At the PET-OMAD-S (machine-learned potential) level, YSc2InN4 (Cmmm, No. 65) (remark: without LO-TO splitting) shows a highest-frequency Γ mode without LO–TO splitting of 623 1/cm.
At the DFT-PBEsol level, AlB2-type ZrB2 (P6/mmm, No. 191) ([11-20], [1-100] shear strain component = +6.75%) (remark: without LO-TO splitting) shows a highest-frequency Γ mode without LO–TO splitting of 874 1/cm.
At the DFT-PBEsol level, GaAl4N5 (Imm2) (remark: without LO-TO splitting) shows a highest-frequency Γ mode without LO–TO splitting of 776 1/cm.
At the DFT-PBEsol level, PtAuIn2 (P-3m1, No. 164) (remark: without LO-TO splitting) shows a highest-frequency Γ mode without LO–TO splitting of 177 1/cm.
At the SevenNet-0 (machine-learned potential) level, MgBi2O6 (P-31m) (remark: without LO-TO splitting) shows a highest-frequency Γ mode without LO–TO splitting of 525 1/cm.
According to DFT-HSE06, PbTaF6 (R-3, No. 148) (remark: without LO-TO splitting) has a highest-frequency Γ mode without LO–TO splitting of 634 1/cm.
At the DFT (LDA) level, K2AlH5 (P4/mmm, No. 123) (remark: without LO-TO splitting) shows a highest-frequency Γ mode without LO–TO splitting of 1587 1/cm.
At the DFT-r2SCAN level, HfCu2Al (Fm-3m) (on the lattice of TiCu2Al) (remark: without LO-TO splitting) shows a highest-frequency Γ mode without LO–TO splitting of 312 1/cm.
According to DFT-r2SCAN, Cu2ZnSiSeSTe2 (Cm) (remark: without LO-TO splitting) has a highest-frequency Γ mode without LO–TO splitting of 420 1/cm.
At the PET-OMAD-S (machine-learned potential) level, cubic AlN (F-43m, No. 216) ([001], [110] shear strain component = +2.4%) (remark: without LO-TO splitting) shows a highest-frequency Γ mode without LO–TO splitting of 653 1/cm. In experiments on AlN (F-43m), the highest zone-centre phonon is 646 cm⁻¹ (film, infrared spectroscopic ellipsometry).
According to DFT-PBEsol, ScPd2Cu (P4/mmm, No. 123) (remark: without LO-TO splitting) has a highest-frequency Γ mode without LO–TO splitting of 236 1/cm.
At the DFT-r2SCAN level, SrCaAg2Au2Si4 (C222, No. 21) (constrained to the SrCaAg2Cu2Si4 lattice) (remark: without LO-TO splitting) shows a highest-frequency Γ mode without LO–TO splitting of 479 1/cm.
At the DFT-r2SCAN level, CdGa2S4 (P-42m, No. 111) (remark: without LO-TO splitting) shows a highest-frequency Γ mode without LO–TO splitting of 349 1/cm. Measurements on CdGa2S4 (I-4) find a highest zone-centre phonon of 363 cm⁻¹ (single crystal, room-temperature Raman).
According to rVV10, WRe2S5Te (P3m1) (remark: without LO-TO splitting) has a highest-frequency Γ mode without LO–TO splitting of 405 1/cm.
At the DFT-r2SCAN level, awaruite (Ni3Fe) (+2.4% (001) biaxial strain) (remark: without LO-TO splitting) shows a highest-frequency Γ mode without LO–TO splitting of 287 1/cm.
According to DFT-r2SCAN, BaAg2Sn2 (I4/mmm, No. 139) (-0.75% (100) biaxial strain) (remark: without LO-TO splitting) has a highest-frequency Γ mode without LO–TO splitting of 156 1/cm.